Simulation summary

| compound | symmetry | method | atomic volume [A^3/atom] | observed |
|---|---|---|---|---|
| trigonal Cd₃STe₂ | P31m | PET-OMat-S+D3(BJ) (machine-learned potential) | 31.3 | - |
| monoclinic HgAlInTe₄ | C2 | MACE-MPA-0+D3(BJ) (machine-learned potential) | 33.3 | - |
| tetragonal LaSbTe | P4/nmm | PET-OMAD-S (machine-learned potential) | 31.0 | - |
| GdCl3 | P63/m | PBEsol | 23.5 | volume = 24.09 Å³/atom (diffraction) |
| trigonal TiMo₃CN₃ | P3m1 | PBEsol | 9.9 | - |
| Zn4SSe2Te | P3m1 | r2SCAN+rVV10 | 23.0 | - |
| In2CS | R3m | PBE | 21.4 | - |
| trigonal ScHf₃ZrAlN₂ | P3m1 | PBEsol | 16.5 | - |
| Ba3NAs | Pm-3m | PBEsol | 30.5 | - |
| In3GaSe3S | Cm | PET-OMat-S+D3(BJ) (machine-learned potential) | 27.3 | - |
| monoclinic In₅GaN₆ | Cm | LDA | 14.6 | - |
| Ta5MoC6 | C2/m | PBEsol | 10.8 | - |
| rhombohedral ScAlIn₂O₆ | R3 | PBEsol | 11.2 | - |
| PtMo3Te5Se3 | Pm | rVV10 | 25.0 | - |
| L12 PdCu₃ | Pm3̄m | MEAM (force field) | 12.0 | volume = 12.56 Å³/atom (diffraction) |
| cubic Ti₂MnOs | Fm3̄m | PBE | 14.1 | - |
| tetragonal AgBiCrMoO₈ | I4̄ | PBEsol+U | 12.9 | - |
| V | Im-3m | MACE-MPA-0 (machine-learned potential) | 13.2 | volume = 13.88 Å³/atom (diffraction) |
| monoclinic Mg₈ZnCdO₁₀ | P2/m | MACE-MPA-0 (machine-learned potential) | 10.1 | - |
| orthorhombic PdPtGe₂ | Pmn2₁ | SevenNet-l3i5 (machine-learned potential) | 16.8 | - |
| triclinic TiTa₂NbC₄ | P1̄ | r²SCAN | 11.0 | - |
| tetragonal LaFeGe₃ | I4mm | PBEsol | 18.3 | volume = 19.01 Å³/atom (295 K, diffraction) |
| tetragonal Hf₂CN | P4/mmm | SCAN | 11.8 | - |
| SiGe3 | P-4m2 | Tersoff (force field) | 21.9 | - |